Task: estimate the PET-MAD-S 1.6 (machine-learned potential) result for BaSrAu2AsP (C2221).
Answer: volume 25.5 Å³ per atom

Q: What does MACE-MPA-0 (machine-learned potential) give for Ca2Pb3As3O12Cl (P63/m)?
A: The volume is 16.0 Å³ per atom.
Measurements on Ca2Pb3As3O12Cl (P63/m) find a volume of 15.23 Å³/atom (diffraction).